We ran r2SCAN+rVV10 on HgIn2S2 (P-6m2) and found that its V/N is 28.1 Å³/atom. When Cs3H(SH)2 (C2/m) is calculated with r2SCAN+rVV10, the crystallographic density Dx is 3.65 g/cm3, the decomposition energy ΔEd (compound minus competing phases) is 67 meV/atom and the cohesive energy of the solid is 2.72 eV atom⁻¹. We ran r2SCAN on LiMg2Ru (Fm-3m) and found that its crystallographic density Dx is 4.08 g/cm3, its decomposition energy ΔEd (compound minus competing phases) is 134 meV/atom, its cohesive energy of the solid is 2.79 eV atom⁻¹ and its DOS at the Fermi level is 0.41 per eV per atom. When CeIr2B2C (I4/mmm) is calculated with r2SCAN, the crystallographic density Dx is 12.15 g/cm3, the decomposition energy ΔEd (compound minus competing phases) is 3 meV/atom, the cohesive energy of the solid is 7.05 eV atom⁻¹ and the DOS at the Fermi level is 0.31 per eV per atom. We ran r2SCAN+rVV10 on BaCaAs2O7 (P-1) and found that its heat of formation is -2.34 eV atom⁻¹. We ran r2SCAN on BiCuSe2 (R-3m) and found that its total magnetic moment per atom is 0.00 μB per atom. When MgGeTe2 (R-3m) is calculated with HSE06, the calculated E_gap is 0.63 eV. When YZr2TaO8 (I-42m) is calculated with r2SCAN, the calculated smallest valence-to-conduction band separation at the same k-point is 4.73 eV. We ran r2SCAN on Ti2MnBe2 (Fdd2) and found that its V/N is 12.9 Å³/atom. We ran G0W0 with spin-orbit coupling on lithium orthogermanate (Cmcm) and found that its calculated E_gap is 7.69 eV. When Sn3Sb2Te3 (Pm-3m) is calculated with r2SCAN, for the best-conducting or the mean polarisation, the energy ħω_pl of the lowest plasma resonance (highest-conductivity or mean polarisation) is 5.60 eV. Experiment gives PbF2 (Fm-3m) a highest zone-centre phonon of 257 cm⁻¹ (300 K, Raman scattering). We ran r2SCAN on PbF2 (P-62c) and found that its highest Γ-point phonon frequency without LO–TO splitting is 349 1/cm, its dominant Raman peak position (120–400 cm⁻¹ window) is 208 1/cm, its scattering efficiency S of the strongest band at Raman shifts from 120 to 400 cm⁻¹ is 53.4 10⁻⁹ per cm and steradian, its total Raman scattering efficiency in the 120–400 cm⁻¹ range (excluding LO modes) is 178.6 10⁻⁹ per cm and steradian and its area of the dominant Raman band in the 120–400 cm⁻¹ window normalised to the whole-spectrum area is 18 %. Experimentally, KScO2 (R-3m) has a density of 3.46 g/cm³ (α-NaFeO2 type, powder). We ran r2SCAN on KScO2 (R-3m) and found that its crystallographic density Dx is 3.51 g/cm3. We ran rev-vdW-DF2 on NaBaOI (P4/nmm) and found that its calculated E_gap is 0.15 eV. We ran r2SCAN on Zr5Ga3 (P6_3/mcm) and found that its total magnetic moment per atom is 0.15 μB per atom. We ran rev-vdW-DF2 on SBr3Cl (Pc) and found that its total magnetic moment per atom is 0.00 μB per atom.